Computed values

[MS2] γ-Si3N4 [Fd-3m]: volume per atom = 8.3 Å³/atom; vs experiment: Si3N4 (P63/m): volume 10.40 Å³/atom (295 K, diffraction)
[PW91] ordered AlP0.5As0.5 [R3m, rhombohedral]: computed VBM–CBM gap = 1.43 eV
[WC] ordered Zr0.5Hf0.5O2 [Pnc2, orthorhombic]: computed minimum direct energy gap = 4.378 eV
[HSE06@PBE] Mg2Cd2SeTe3 [Fmm2, orthorhombic], +1.6% biaxial strain in the (001) plane: computed VBM–CBM gap = 2.11 eV
[PET-OMat-S (machine-learned potential)] Ge9C [Imm2]: bulk modulus K = 65 GPa
[SevenNet-0 (machine-learned potential)] AlSb [P63/mmc]: enthalpy of formation = 0.01 eV per atom; vs experiment: AlSb (sphalerite, F-43m): formation enthalpy -12.44 kcal/mol (298 K, extrapolated from 800 K with constant ΔCp, solid-electrolyte emf)
[MACE-MPA-0 (machine-learned potential)] FeCo2Ni [P3m1, trigonal]: bulk modulus K = 175 GPa
[SevenNet-l3i5+D3(BJ) (machine-learned potential)] CaCl2 [Fm-3m], +3% biaxial strain in the (001) plane: volume per atom = 25.9 Å³/atom; vs experiment: unstrained CaCl2 (Pnnm): volume 28.09 Å³/atom (diffraction)
[HSE06] ScGe2SbS5 [P3m1]: computed minimum direct energy gap = 1.083 eV
[PBEsol] K4AgAuP2 [C2/m, monoclinic], C2/m order with 33% unlike pairs: calculated density = 3.984 g/cm³, mean nearest-neighbour distance = 2.855 Å, unit-cell parameter a = 14.06 Å, b lattice parameter = 9.728 Å, unit-cell edge length c = 9.619 Å, conventional unit cell angle β = 96.18 °
[r²SCAN] KTaO3 (potassium tantalate) [R-3, rhombohedral]: computed minimum direct energy gap = 4.656 eV; vs experiment: KTaO3 (Pm-3m): smallest direct gap 4.15 eV (295 K, spectroscopic ellipsometry)
[r²SCAN] ordered PbS0.5Se0.5 [C2/m, monoclinic], +3% biaxial strain in the (001) plane, other dimensions held: strain energy = 19.22 meV per atom, mean in-plane stress σ_∥ (positive = tensile) = 3.446 GPa